compound  symmetry  case  functional  bulk modulus [GPa]  lab value
BaMgS2  P4/mmm  -  PBEsol  54  -
Cd₂ZnS₃  Imm2  -  PET-OMAD-S (machine-learned potential)  65  -
HfZrTi₂N₄  P4/mmm  -  PET-OMat-S (machine-learned potential)  258  -
YAuO2  P63/mmc  -  PBEsol  126  -
beryllium oxide (BeO)  P4₂/mnm  strained +0.75% in shear between [100] and [001]  PBEsol  206  unstrained BeO (P63mc): bulk modulus 220.1 GPa (adiabatic)
Al₄As₃P  P4̄3m  -  PET-OMAD-S (machine-learned potential)  71  -
zinc-blende AlAs  F-43m  -2.25% biaxial strain in the (001) plane  PBEsol  79  unstrained AlAs (zincblende, F-43m): bulk modulus 77 GPa
Na  P63/mmc  -  LDA  9  Na (Im-3m): bulk modulus 6.8 GPa (experimental value quoted from Kittel's table)
HfVN₂  R3m  -  PET-OMat-S (machine-learned potential)  176  -
VRuSi  F4̄3m  -  PBEsol  198  -
Ti₂TaNbC₄  P4/mmm  -  PBEsol  302  -
ruthenium diselenide (RuSe₂)  Pa3̄  external pressure of 6 GPa  PBEsol  190  -
HfTiB₄  Pmmm  -  PBEsol  263  -
AlB₂N₂P  P3m1  -2% biaxial strain parallel to (0001)  PBEsol  222  -
SrCaTe₂  P4/mmm  -  PET-OMAD-S (machine-learned potential)  40  -
MgCdZnS₃  P3m1  -  PET-OMAD-S (machine-learned potential)  62  -